C6H4O4N2·2H2O (P-1): theory against experiment

Volume
- calculated, r²SCAN+rVV10: 8.47 Å³/atom
- experiment: 9.38 Å³/atom (293 K, diffraction)